First-principles data

TiTaCN in P31m, on the lattice of VTaCN
functional: LAK
density of states N(E) averaged over approximately EF ± 0.4 eV: 0.362 states/eV per atom

ZrTi2Se6 in P-3m1
functional: r2SCAN-L
remark: doubtful: it includes the strain energy of another functional's geometry
ΔEf: -1.30 eV/atom

CsAuZnSe2 in Cmme, #67
functional: HSE06
calculated band-gap energy: 2.73 eV

NaIrF6 in R-3, +3% uniaxial strain along [1-100], other dimensions held
functional: GGA-PBEsol
remark: doubtful: it relaxed to a cell whose proportions differ from the given one's by over 8%; without LO-TO splitting
top zone-centre optical mode: 660 cm-1

SrHfO3 in Cmcm
functional: GGA-PBEsol
min. optical phonon freq. at Γ (imag. as negative): -79.14 cm-1
average high-frequency dielectric constant: 4.479
long-wavelength index of refraction (isotropic average): 2.116

SnSe in P3m1
functional: rVV10
remark: doubtful: it relaxed to a cell whose proportions differ from the given one's by over 8%
volume: 31.2 Å³/atom
experiment: SnSe (Fm-3m): volume = 27.27 Å³/atom (diffraction)

Li2CrOCl5 in Cm, #8
functional: HSE06
density: 2.095 g cm⁻³
mean nearest-neighbour distance: 2.104 Å
a-axis length: 6.658 Å
b-axis length: 10.98 Å
lattice parameter c: 6.277 Å
β (conventional cell): 116.5 °

W2Nb4C5Si in P3m1, #156
functional: r2SCAN+SOC
density of states N(E) averaged over approximately EF ± 0.4 eV: 0.511 states/eV per atom